crystal & space group & case & lab value & method & volume [Å³ per atom] \\
\hline
AgZnAlSe$_3$ & Cc & - & - & r²SCAN & 24 \\
AgGaP$_2$Se$_6$ & P$\bar{3}$1c & -1% biaxial strain in the (0001) plane & unstrained AgGaP2Se6 (P-31c): volume = 23.44 Å³/atom (diffraction) & CHGNet 0.3.0+D3(BJ) (machine-learned potential) & 22 \\
B2 PtAl & Pm$\bar{3}$m & - & - & PBEsol & 14 \\
FePd2Ni5 & I4/mmm & - & - & r2SCAN+rVV10 & 12 \\
Sb$_8$S$_9$ & R$\bar{3}$m & - & - & rev-vdW-DF2 & 25 \\
Pt$_2$Co$_3$Ni$_2$Al$_7$ & P2/m & - & - & SevenNet-l3i5 (machine-learned potential) & 13 \\
La$_3$Rh$_2$ZnGa$_2$ & Amm2 & - & - & PET-OMat-S (machine-learned potential) & 24 \\
ScI$_3$ & P6$_3$/m & started as P63 & - & r2SCAN+D3(BJ)+SOC & 42 \\
HfTi4N & C2/c & +2.4% biaxial strain in the (010) plane & - & r²SCAN & 16 \\
Ca$_2$Au$_4$GaGe$_3$ & P$\bar{4}$m2 & - & - & r²SCAN & 20 \\
RuCo2CuAl4 & I4/mmm & - & - & PBEsol & 12 \\
Ta$_2$VPd$_{12}$ & I4/m & - & - & r²SCAN & 15 \\
Ge2Zn2STe3 & P4/mmm, tetragonal & - & - & PBEsol & 23 \\
Mn$_4$Co$_3$Fe & P4/mmm & - & - & LDA & 11 \\
B11 TiAu & P4/nmm & +0.8% uniaxial strain along [001] & unstrained TiAu (Pm-3m): volume = 17.23 Å³/atom (diffraction) & r²SCAN & 17 \\
SrV$_2$Al$_9$ & P6/mmm & - & - & PET-OMat-S (machine-learned potential) & 18 \\